DFT results

rhombohedral AgIrRa₆ (space group R3)
functional: r²SCAN
volume: 58 Å³/atom

tetragonal Ni₄Mn₂NbTiSb₄ (space group I4̄)
functional: r²SCAN
volume: 17 Å³/atom

monoclinic Cd₅Cu₂Cs₄S₈ (space group C2)
functional: r²SCAN
volume: 28 Å³/atom

tetragonal Al₈Mn₃ZnO₁₆ (space group P4̄m2)
functional: r2SCAN+U
volume: 10 Å³/atom

orthorhombic TaO₂ (tantalum dioxide) (space group Pca2₁)
functional: r²SCAN
volume: 10 Å³/atom
lab value: TaO2 (I41/a): volume 11.31 Å³/atom (diffraction)

orthorhombic PtCoAgO₄ (space group Imma)
functional: r²SCAN
volume: 11 Å³/atom

monoclinic NaC₄ (space group C2/m)
functional: r2SCAN+rVV10
volume: 16 Å³/atom

Bi12WMo3Te2O36 (space group P1)
functional: r²SCAN
volume: 14 Å³/atom

Sr2RuC18H18Br2Cl4 (space group P-1)
functional: r2SCAN+rVV10
volume: 12 Å³/atom

trigonal Ag₄Li₂Te₃ (space group P3̄m1)
functional: r2SCAN+D4
volume: 24 Å³/atom

Ca9Pd (space group Pnma)
functional: r²SCAN
volume: 39 Å³/atom

rhombohedral InGeTe (space group R3̄m)
functional: r2SCAN+rVV10
volume: 31 Å³/atom

tetragonal MgPb₄SeS₄ (space group I4/m)
functional: r2SCAN+rVV10
volume: 25 Å³/atom

monoclinic Rb₂GeSbOS₃I (space group P2₁)
functional: r2SCAN+rVV10
volume: 30 Å³/atom

orthorhombic inverse perovskite Sr₃SiO
functional: r²SCAN
volume: 26 Å³/atom
lab value: volume 25.54 Å³/atom (diffraction)

HgWS2 (space group P-6m2)
functional: r2SCAN+rVV10
volume: 20 Å³/atom